We ran DFT-PBEsol on GaNbO₄(010) surface in Cmmm, no. 65 (6.7 Å film) and found that its ionisation energy is 7.28 eV.
We ran DFT-PBEsol on the (11-20) surface of CdZnSe2 in R3m (6.2 Å film) and found that its ionisation energy is 5.65 eV.
When MgScAlO₄(112̄0) surface in R3m, no. 160 (4.9 Å film) is calculated with revPBE, the ionisation energy is 5.14 eV.
We ran DFT-PBEsol on a sheet of 3R-MoS2 in R3m (2 layers) (remark: doubtful) and found that its ionisation energy is 5.49 eV. In the lab, MoS2 (2H monolayer, P63/mmc) shows an ionisation energy of 6.02 eV (monolayer, UPS).